Within PET-OMAD-S (machine-learned potential), InBP2 (P3m1) is found to have a volume of 17.6 Å³ per atom. Within PET-OMAD-S (machine-learned potential), RuSiW (F-43m, cubic) (remark: without LO-TO splitting) is found to have a top optical phonon of 305 cm⁻¹. wurtzite ZnS (P63mc) (-1% biaxial strain in the (0001) plane) was studied in PBEsol, where its bulk modulus equals 84 GPa. When unstrained ZnS (P63mc) is measured, the bulk modulus is 76.4 GPa (single crystal). Within WC, delafossite CuInO2 (R-3m, rhombohedral) is found to have a calculated band gap of 0.35 eV. Within r2SCAN, Au2Ba (P6/mmm, hexagonal) is found to have a density of states within about 0.2 eV of the Fermi level of 0.318 states/eV per atom, a mean Fermi velocity of 6.253 10⁵ m/s, a Drude plasma energy (mean over directions) of 4.184 eV, a Drude plasma energy (in the basal plane) of 4.600 eV, a Drude plasma energy (along c) of 3.192 eV and a resistivity times mean free path, ρλ (mean over directions) of 24.28 10⁻¹⁶ Ω m². AlGeHSr (P3m1, trigonal) (under biaxial strain of +1% in the (0001) plane) was studied in PBEsol, where its strain normal to the (0001) plane equals -0.759 %. Within PET-OMAD-S (machine-learned potential), Al3Au2Ga (Pn-3m, cubic) is found to have a volume of 18.2 Å³ per atom. Within PBEsol, TaW3 (Pm-3m, cubic) (fixed TaCo3 cell) (remark: without LO-TO splitting) is found to have a top optical phonon of 361 cm⁻¹. B2 AlPt was studied in LDA, where its density of states within about 0.4 eV of the Fermi level equals 0.331 states/eV per atom. AlGaN2 (R3m, rhombohedral) (-0.5% strain applied along the [1-100] axis) was studied in PBEsol, where its volume equals 10.9 Å³ per atom. C2HfSi (P3m1, trigonal) (-1.6% strain applied along the [1-100] axis) was studied in r2SCAN, where its hole mass (harmonic mean over directions) equals 0.663 m_e. Within PBEsol, C16 NiZr2 (I4/mcm, tetragonal) (fixed Zr2Si cell) is found to have a resistivity at 300 K of 93.0 μΩ cm.